At the r2SCAN + spin-orbit coupling level, BaPd2P2 in P4/mmm (remark: The undoped crystal's own electrons and holes change the coefficient by 10 μV/K or more up to 10²¹ per cm³ at 300 K, up to 10²¹ at 600 K and up to 10²¹ at 900 K, and the second set's often at heavier doping and lower temperature too. Those values, of which some even have their sign reversed, hang on the overlap, and on giving electrons and holes the same relaxation time. r2SCAN can close a real gap) shows an undoped Seebeck coefficient at 300 K of -1 μV K⁻¹, an undoped Seebeck coefficient at 600 K of -4 μV K⁻¹ and an undoped Seebeck coefficient at 900 K of -7 μV K⁻¹.
At the DFT (r2SCAN) level, Sr2GdO4 in Pbam (at 600 K) shows a κ_ph ∥ a of 2.3 W/(m·K), a lattice thermal conductivity along the b axis of 2.4 W/(m·K) and a κ_lat (c axis) of 3.4 W/(m·K).
In experiments on MnO2 (phase not stated), the refractive index is 2.25 (at 589 nm). According to hybrid DFT (HSE06), R-manganese(IV) oxide has an ion-clamped dielectric constant of 7.11, a refractive index of 2.67, a Δn of 0.666, a sub-bandgap reflectance of 0.207 and an electronic dipole polarizability of 4.79 Å³ per formula unit.
At the HSE06 + spin-orbit coupling level, La2AuAs2O in C2/m shows a carrier concentration n = p in the undoped material at 300 K of 6.6e+16 cm⁻³, a carrier concentration n = p in the undoped material at 600 K of 3e+18 cm⁻³ and a carrier concentration n = p in the undoped material at 900 K of 1.4e+19 cm⁻³.
At the r2SCAN+U level, AgNiPd2O6 in C2/m (at 600 K) shows a frequency below which phonons contribute 50% of κ_L in 100 nm grains of 152 1/cm and a frequency below which phonons contribute 90% of κ_L in 100 nm grains of 286 1/cm.
At the DFT (r2SCAN) level, Zr2Pt2AlSb in I-42d (at 600 K) shows a κ_ph ∥ a of 6.0 W/(m·K), a lattice thermal conductivity along the b axis of 6.0 W/(m·K) and a κ_lat (c axis) of 5.9 W/(m·K).
According to DFT (r2SCAN), SrBiO2Cl in Cmcm has an ion-clamped dielectric constant of 3.88, an ionic dielectric constant ε_ion of 10.0, a refractive index of 1.97, a Δn of 0.167, a sub-bandgap reflectance of 0.106 and an electronic dipole polarizability of 11.7 Å³ per formula unit.
At the r2SCAN + spin-orbit coupling level, MgCd2Se3 in Imm2 shows an undoped Seebeck coefficient at 900 K of -676 μV K⁻¹.
According to DFT (r2SCAN), Cd4Te3Se in P-43m has a hole Fröhlich polaron binding energy of 17 meV and an electron Fröhlich polaron binding energy of 7 meV.
Experimentally, BaZrO3 (cubic perovskite, Pm-3m) has a highest zone-centre phonon of 516 cm⁻¹ (single crystal, infrared reflectivity with Kramers-Kronig analysis). According to DFT (r2SCAN), barium zirconium oxide in Imma (remark: without LO-TO splitting) has a highest Γ-point phonon frequency of 799 1/cm.
At the PBEsol + spin-orbit coupling level, WRu3 in P-6m2 shows a phonon energy at which the cumulative resistivity at 77 K reaches 50% of its total of 18 meV.
At the DFT (r2SCAN) level, the Si 2p photoelectron line of Ge3Si in P-4m2 (reference: silicon, in space group 227) shows a BE relative to the VBM of 99.34 eV, a core-level shift of 0.55 eV, an initial-state term of the binding energy shift ΔE_B of 0.74 eV and a screening correction to the initial-state core-level shift of -0.19 eV.
According to HSE06 + spin-orbit coupling, conduction-band electrons in anhydrous zinc sulfate in Pnma has a thermopower at 600 K for a doping level of 1e+18 cm⁻³ of -486 μV K⁻¹, a thermopower at 600 K for a doping level of 1e+19 cm⁻³ of -291 μV K⁻¹ and a thermopower at 600 K for a doping level of 1e+20 cm⁻³ of -118 μV K⁻¹.
According to r2SCAN+rVV10, Rb2P2S6 in Immm has a cell volume per atom of 27 A^3/atom.
According to DFT (r2SCAN), BaCu4S3 in Cmcm (remark: has imaginary modes; may be too low, without LO-TO splitting) has a maximum phonon frequency of 332 1/cm.
According to DFT (r2SCAN), PdCrSnO6 in P42nm (at 600 K) has a κ_ph ∥ a of 7.7 W/(m·K), a lattice thermal conductivity along the b axis of 7.7 W/(m·K) and a κ_lat (c axis) of 8.2 W/(m·K).
At the r2SCAN+U level, Nd2NiO4 in Cmce (remark: has imaginary modes) shows a minimum phonon frequency (negative if imaginary) of -47 1/cm and a maximum phonon frequency of 712 1/cm.
At the DFT (r2SCAN) level, cadmium carbodiimide in R-3m (remark: without LO-TO splitting) shows a highest Γ-point phonon frequency of 2041 1/cm.
At the r2SCAN + spin-orbit coupling level, conduction-band electrons in cubic silicon diphosphide (remark: The undoped crystal's own electrons and holes change the coefficient by 10 μV/K or more up to 10²¹ per cm³ at 300 K, up to 10²¹ at 600 K and up to 10²¹ at 900 K, and the second set's often at heavier doping and lower temperature too. Those values, of which some even have their sign reversed, hang on the overlap, and on giving electrons and holes the same relaxation time. r2SCAN can close a real gap. HSE06 gives these bands no gap) shows a thermopower at 300 K for a doping level of 1e+18 cm⁻³ of 8 μV K⁻¹, a thermopower at 300 K for a doping level of 1e+19 cm⁻³ of 8 μV K⁻¹, a thermopower at 300 K for a doping level of 1e+20 cm⁻³ of 8 μV K⁻¹ and a thermopower at 300 K for a doping level of 1e+21 cm⁻³ of 1 μV K⁻¹.
At the DFT (r2SCAN) level, ErSF in P4/nmm (at 300 K) shows a cubic anharmonicity of the forces at classical thermal amplitudes as a percentage of the harmonic term of 13, a percentage contribution of four-phonon processes to the scattering of heat-carrying phonons of 6 and a percentage of lattice thermal conductivity from wave-like tunnelling of 4.
According to r2SCAN and HSE06, BaRuTeO6 in P312 has a highest polar longitudinal optical phonon frequency of 701 1/cm.
At the r2SCAN+rVV10 level, KSmS2 in R-3m (at 600 K) shows a κ_ph ∥ a of 2.7 W/(m·K), a lattice thermal conductivity along the b axis of 2.7 W/(m·K) and a κ_lat (c axis) of 1.3 W/(m·K).
According to r2SCAN+rVV10 and r2SCAN, Ag4Hg3Sn2Se9 in P1 (remark: signs depend on the cell's orientation) has a piezoelectric polarisation per unit strain, e11 of -0.21 C/m2, a piezoelectric polarisation per unit strain, e12 of -0.02 C/m2, a piezoelectric polarisation per unit strain, e13 of -0.06 C/m2, a piezoelectric polarisation per unit strain, e14 of 0.05 C/m2, a piezoelectric polarisation per unit strain, e15 of 0.16 C/m2 and a piezoelectric polarisation per unit strain, e16 of 0.11 C/m2.
According to r2SCAN+U, MnInCrO4 in Imma has a square root of the a-axis mean-square displacement of Mn at 298 K of 0.075 Å, a √⟨u_b²⟩ of Mn at 298 K of 0.080 Å, a r.m.s. amplitude of thermal vibration of Mn along the c-axis at T = 298 K of 0.075 Å, a square root of the a-axis mean-square displacement of In at 298 K of 0.072 Å, a √⟨u_b²⟩ of In at 298 K of 0.062 Å and a r.m.s. amplitude of thermal vibration of In along the c-axis at T = 298 K of 0.067 Å.